Calculated properties

| formula | space group | system | expt. | functional | remark | result |
|---|---|---|---|---|---|---|
| triclinic Li<sub>4</sub>ZrNbTe<sub>2</sub>O<sub>12</sub> | P1 | (110) facet | - | r²SCAN | perhaps lowered by a distortion | surface energy σ 0.69 J/m^2 |
| orthorhombic Mn<sub>3</sub>Fe | Pmmm | - | - | r²SCAN | - | mass per unit volume 6.92 g/cm^3; energy above the lowest-energy combination of other phases 40 meV atom⁻¹; cohesion energy 3.55 eV/atom; D(E<sub>F</sub>) 0.66 per eV per atom |
| orthorhombic RbKS | Pnma | - | - | AFQMC on cohesion (against r2SCAN+rVV10) | - | auxiliary-field quantum Monte Carlo correction to the cohesive energy -0.09 eV/atom |
| monoclinic AgZnGaS<sub>3</sub> | Cm | - | - | AFQMC on the volume (with the RPA's size correction) | - | AFQMC bulk modulus 68.8 GPa; AFQMC equilibrium volume 20.84 A^3/atom; volume correction ΔV/V from AFQMC 1.2 % |
| tetragonal NaBa<sub>2</sub>Al<sub>2</sub>H<sub>11</sub> | I4/mmm | - | - | G0W0 from r2SCAN, before the exciton | - | calculated G₀W₀ quasiparticle gap (excitonic effects neglected) 4.83 eV |
| orthorhombic Mg<sub>2</sub>SiSe<sub>4</sub> | Pnma | - | - | diffusion Monte Carlo on cohesion (with LDA's fixed nodes, against r2SCAN) | - | change in cohesive energy on going from DFT to diffusion QMC -0.01 eV/atom |
| orthorhombic Bi<sub>2</sub>WO<sub>6</sub> | Aea2 | - | - | r2SCAN+U | - | calculated derivative of the energy gap with respect to ln V 6.02 eV; band gap pressure coefficient -85.8 meV per GPa; calculated change in the minimum direct gap per unit volumetric strain 6.02 eV |
| cubic Zr<sub>3</sub>WN<sub>4</sub> | Pm-3m | - | - | r²SCAN | - | bulk elastic modulus 280 GPa |
| hexagonal Co<sub>3</sub>N | - | - | - | r2SCAN+DMFT at 600 K with a fixed double counting | - | magnetic-ion contribution to the states at the poorer edge of the DMFT gap (0 if there is no gap or a wide band sets it) 0.00 % |
| monoclinic Sr<sub>2</sub>Ti<sub>3</sub>O<sub>8</sub> | C2/m | - | - | r²SCAN | - | ΔH<sub>f</sub> -3.38 eV/atom |
| double perovskite Ba₂CoReO₆ | - | - | - | r²SCAN | - | average volume per atom 13.1 A^3/atom |
| GaV3O9 | C2/c | - | - | G0W0 from HSE06 | - | lowest direct QP gap from one-shot GW starting from HSE06 4.92 eV; difference between the lowest direct and fundamental band gaps (E<sub>dir</sub> − E<sub>g</sub>) from G₀W₀ on top of HSE06 0.02 eV |
| cubic FePd<sub>6</sub>Bi | Fm-3m | - | - | r²SCAN | - | bulk elastic modulus 163 GPa |
| Ni2PdP | Cmcm | - | - | r²SCAN | - | mass per unit volume 8.94 g/cm^3; energy above the lowest-energy combination of other phases -25 meV atom⁻¹; cohesion energy 4.68 eV/atom; D(E<sub>F</sub>) 0.41 per eV per atom |
| ZnAl<sub>2</sub>O<sub>4</sub> spinel | - | - | volume 9.44 Å³/atom (diffraction) | r²SCAN | - | average volume per atom 9.4 A^3/atom |
| orthorhombic Fe<sub>3</sub>Co<sub>5</sub> | Cmmm | - | - | OFR2 | - | mass per unit volume 8.74 g/cm^3; D(E<sub>F</sub>) 0.76 per eV per atom |